Calculated properties

crystal  space group  case  method  remark  result  lab value
As4S3  Pnma  interstitial Zn  r2SCAN+rVV10, against HSE06's band edges  relaxed again to a volume 9% larger than its try's  defect donor level below the conduction band edge 1.32 eV; acceptor charge transition level referenced to the VBM 2.30 eV; min(ET − EV, EC − ET) for the deepest defect level 1.32 eV  -
Sr₂Sb  I4/mmm, no. 139  -  r2SCAN+rVV10  -  mean atomic volume 37.1 Å³ per atom  volume 36.29 Å³/atom (diffraction)
CrVO4-type VPO₄  -  -  r2SCAN+U  -  maximum atomic magnetic moment μ_max 1.52 μ_B; magnetic polarization J 0.00 T; energy of the lowest non-ferromagnetic order relative to the ferromagnetic state -22 meV per magnetic atom  ordered moment 0.8 μB (for V, at 2 K, by neutron diffraction, on a powder)
Zr5N2  C2/c  compare: elements  LDA  -  V0 (LDA) 16.45 Å³ per atom; E_form calculated within the LDA -1.270 eV/atom  -
Mn2Co3Al  Cmmm  (010) surface  RPBE  -  oxygen adsorption energy calculated with the RPBE functional -0.91 eV; carbon adsorption energy calculated with the RPBE functional 1.15 eV; RPBE adsorption energy of C relative to that of O 2.067 eV  -
La6GeSb2  Amm2  -  r2SCAN+rVV10  -  maximum atomic magnetic moment μ_max 0.29 μ_B; magnetic polarization J 0.08 T; modulus of the electron spin polarization P(EF) 7 %  -
SrY₁₅Au₁₆  Fm3̄m, no. 225  (110) face  r2SCAN  -  specific surface energy 1.04 J/m^2  -
ZnAl2S4  Fd-3m  (111) surface  r2SCAN+rVV10  -  specific surface energy 0.89 J/m^2  -
ZrTi7Nb8Sb8O48  P1  (011) surface  r2SCAN  -  specific surface energy 0.92 J/m^2  -
Co₈N  Fm3̄m, no. 225  -  r2SCAN  -  shear modulus G 100 GPa; Young modulus 261 GPa  -
Zr₅TaC₆  C2/m, no. 12  neutral C vacancy  r2SCAN  -  vacancy-induced change in total magnetic moment 0.00 μ_B  -
DyNbO4  I41/a  (101) surface  r2SCAN  -  specific surface energy 1.26 J/m^2  -